Calculated properties

PBE+U gives K2CoGaF7 (Imma) a cell volume per atom of 14.9 Å^3/atom.
DFT (PBE) predicts that In4AsP3 (Cm) (Cm order with 46% unlike pairs) has an enthalpy of formation of -0.23 eV/atom.
DFT (PBE) gives AgInAsCl (I212121) (+1% biaxial strain in the (001) plane) a longest Ag bond length in the first coordination shell of 2.542 Å and an out-of-plane strain normal to (001) of -1.035 %.
TPSS gives rock-salt TaC (Fm-3m) a D(E) averaged from about 0.2 eV below to about 0.2 eV above E$_F$ of 0.309 states/eV per atom and an average v$_F$ of 9.714 10⁵ m/s.
DFT (PBEsol) predicts that trigonal ordered InP$_{0.5}$As$_{0.5}$ (P3m1) has a cell volume per atom of 26.6 Å^3/atom.
mBJ gives trigonal SbPbBiO$_6$ (P312) a hole conductivity effective mass (directional harmonic mean) of 0.758 mₑ.
DFT (PBEsol) gives hexagonal MnNiGe (uniaxially strained by +3% along [1$\bar{1}$00]) a D(E) averaged from about 0.2 eV below to about 0.2 eV above E$_F$ of 0.731 states/eV per atom, a spin polarization around the Fermi energy of -20.55 % and a maximum spin magnetic moment on a single atom of 2.902 μ_B.
DFT (PBE) gives Heusler Ni$_2$MnSn (Fm$\bar{3}$m) a cell volume per atom of 13.9 Å^3/atom. When it is measured, the volume is 13.91 Å³/atom (diffraction).
r2SCAN meta-GGA gives rhombohedral SrBi$_2$TiO$_6$ (R32) a cell volume per atom of 16.4 Å^3/atom.
DFT-LDA predicts that mitrofanovite Pt$_3$Te$_4$ has a D(E) averaged from about 0.2 eV below to about 0.2 eV above E$_F$ of 0.330 states/eV per atom.
PET-OMat-S (machine-learned potential) predicts that cubic ScCd$_3$C (Pm$\bar{3}$m) has an arithmetic mean of the Voigt and Reuss shear moduli of 14.92 GPa, a Hill-averaged Young's modulus of 41.14 GPa, a c$_{11}$ of 80.68 GPa, a c$_{12}$ of 44.69 GPa and a c$_{44}$ of 13.16 GPa.
r2SCAN meta-GGA predicts that tetragonal Cs$_2$LuTa$_2$O$_8$ (P4/mmm) (remark: doubtful) has a D(E) averaged from about 0.4 eV below to about 0.4 eV above E$_F$ of 0.381 states/eV per atom.